First-principles data

hexagonal FeGe, -2.4% uniaxial strain along [1-100]
functional: hybrid DFT (HSE06)
remark: without LO-TO splitting
highest-frequency Γ mode without LO–TO splitting: 327 cm^-1
experiment: unstrained FeGe (cubic B20, P213): highest zone-centre phonon 290 cm⁻¹ (single crystal, far-infrared reflectivity)

O8Ta2W in Cm, #8
functional: SevenNet-0 (machine-learned potential)
remark: doubtful
min. optical phonon freq. at Γ (imag. as negative): -27.37 cm^-1